formula  space group  system  theory  remark  result  expt.
hexagonal WBiI  No. 187  -  LDA  -  density of states within about 0.2 eV of the Fermi level 0.971 states/eV per atom  -
trigonal CoZnO₂  No. 156  biaxially strained by +2.4% in the (0001) plane, cell otherwise fixed  rigid-ion Morse (force field)  -  energy relative to the unstrained cell 12.43 meV/atom; mean in-plane stress, positive in tension 6.630 GPa  -
rhombohedral CoAg₂Cu₂  No. 160  -  PBEsol  -  volume 13.5 Å³ per atom  -
tetragonal cupric oxide (CuO)  No. 136  -  PBEsol  doubtful: the cell is unstable against strain in DFT  elastic constant C11 192.9 GPa; elastic constant C12 129.9 GPa; elastic constant C13 129.8 GPa; elastic constant C33 176.2 GPa; elastic constant C44 -40.85 GPa  -
orthorhombic ordered Ta₀.₅Nb₀.₅Al₃  No. 65  -1.5% isotropic strain within the (010) plane  MACE-MPA-0 (machine-learned potential)  without LO-TO splitting  top optical phonon 405 cm⁻¹  -
La4O4SSe  P2/m  +2.4% biaxial strain in the (001) plane  SevenNet-0 (machine-learned potential)  -  energy relative to the unstrained cell 10.05 meV/atom; mean in-plane stress, positive in tension 3.186 GPa  -
tetragonal NiMo  No. 123  -  LDA (VWN)  -  density of states within about 0.2 eV of the Fermi level 1.042 states/eV per atom; mean Fermi velocity 4.018 10⁵ m/s; Drude plasma energy (mean over directions) 7.041 eV; Drude plasma energy (in the basal plane) 7.515 eV; Drude plasma energy (along c) 5.981 eV; resistivity times mean free path, ρλ (mean over directions) 5.266 10⁻¹⁶ Ω m²  -
cubic NbTi  No. 221  same cell size and shape as NbRu  PBEsol  -  mean distance to the nearest neighbour 2.717 Å; mean distance from the Ti site to its 8 nearest neighbours 2.717 Å  -
triclinic ordered Hf₀.₂₅Ti₀.₂₅Zr₀.₅O₂  No. 2  +1.5% isotropic strain within the (001) plane  r2SCAN  -  lattice constant a 4.873 Å; lattice constant b 5.816 Å; lattice constant c 5.687 Å; density 6.015 g/cm³; mean distance to the nearest neighbour 2.025 Å; shortest distance from O to its first shell of neighbours 1.967 Å  -
rhombohedral ordered ZnSn₀.₅Si₀.₅O₃  No. 146  +1% isotropic strain within the (112̄0) plane  rigid-ion Morse (force field)  -  volume 10.0 Å³ per atom  -
orthorhombic Ga₂AlAs₃  No. 21  -  SevenNet-0 (machine-learned potential)  -  shear modulus (Hill average) 28.80 GPa; Young's modulus (Hill average) 74.67 GPa; highest zone-centre vibration of the computed cell 311.9 cm⁻¹; energy relative to the I-4m2 order -2.496 meV/atom; Poisson's ratio (Hill average) 0.296; Vickers hardness (empirical estimate) 4.349 GPa  -
cubic vanadium monoxide  -  -  PBEsol  -  net moment 0.00 μB per atom  -
tetragonal TiTaNb₅N₇  No. 107  -  PET-OMat-S (machine-learned potential)  -  energy of formation -1.09 eV per atom  -
chalcopyrite In₀.₅Ga₀.₅P  -  -3% isotropic strain within the (001) plane  HSE06@PBE  -  theoretical smallest direct gap 2.062 eV  unstrained In0.5Ga0.5P (alloy, F-43m): band gap = 1.98 eV
cubic ordered Ba₀.₇₅Sr₀.₂₅O  No. 221  +3% [001] uniaxial strain  PBE  -  mean electron mass 0.52 electron masses  -
monoclinic AsSb₃Se₃Te₃  No. 8  pressure: 6 GPa  PET-OMat-S+D3(BJ) (machine-learned potential)  -  volume 24.7 Å³ per atom  -
alpha-manganese telluride  No. 194  biaxially strained by +2.4% in the (0001) plane, cell otherwise fixed  WC  -  net moment 0.00 μB per atom  -
BaPbHf2O6  P4/mmm  -  PBEsol  without LO-TO splitting  top optical phonon 762 cm⁻¹  -
InGaO3  R3c  +5.4% shear strain between [1-100] and [11-20]  LDA  -  theoretical band gap 1.61 eV  unstrained InGaO3 (β-Ga2O3 type, C2/m): band gap = 3.3 eV (approximate)
trigonal Mo₂Co₂NiSi₄  No. 156  +3% isotropic strain within the (0001) plane  PBEsol  doubtful: the k-mesh, or the interpolation on it, may be too coarse  density of states within about 0.2 eV of the Fermi level 0.646 states/eV per atom  -
monoclinic ZrPtS₄  No. 12  +1.5% isotropic strain within the (100) plane  HSE06@PBE  -  theoretical smallest direct gap 1.563 eV  -
monoclinic GeSi₂N₄  No. 6  biaxially strained by +3% in the (001) plane, cell otherwise fixed  PBE  doubtful  energy relative to the unstrained cell 29.85 meV/atom  -
orthorhombic sodium tantalate  No. 62  -  PBE  doubtful  static permittivity 337.7  static permittivity = 113.8 (polycrystal, microwave measurement at 3.52 GHz)
2H-SiC  P63mc  +3% biaxial strain in the (0001) plane  GW (G0W0 from PBE)  -  theoretical smallest direct gap 4.516 eV  unstrained SiC (3C, F-43m): smallest direct gap = 6.0 eV (298 K)
FeCoB  Amm2  -  LAK  -  density of states within about 0.4 eV of the Fermi level 0.576 states/eV per atom; spin polarisation near the Fermi level -46.49 %; largest spin moment on one atom 2.927 μB  -
tetragonal ordered Hf₀.₅Zr₀.₂₅Ti₀.₂₅O₂  No. 115  -  LDA  -  theoretical smallest direct gap 2.442 eV  -
rhombohedral HgSiSb₂  No. 160  same cell size and shape as PbSiSb₂  SCAN  -  theoretical band gap 0.00 eV  -
cubic iron (Fe)  No. 225  -  PBEsol  -  volume 9.9 Å³ per atom  Fe (Im-3m): volume = 11.64 Å³/atom (10 K, diffraction)
trigonal ordered NiSe₀.₅Te₀.₅  No. 164  -  PW91  -  energy of formation -0.06 eV per atom  -
cubic GaB₃P₄  No. 215  -  GW (G0W0 from PBE)  -  theoretical band gap 1.13 eV  -
orthorhombic CaPbHf₂O₆  No. 38  pressure: 5 GPa  mBJ  -  theoretical smallest direct gap 4.197 eV  -
cubic BYNO (Ba₂YNbO₆)  No. 225  -1% isotropic strain within the (111) plane  PET-OMAD-S (machine-learned potential)  -  energy relative to the unstrained cell 2.233 meV/atom; mean in-plane stress, positive in tension -2.403 GPa  -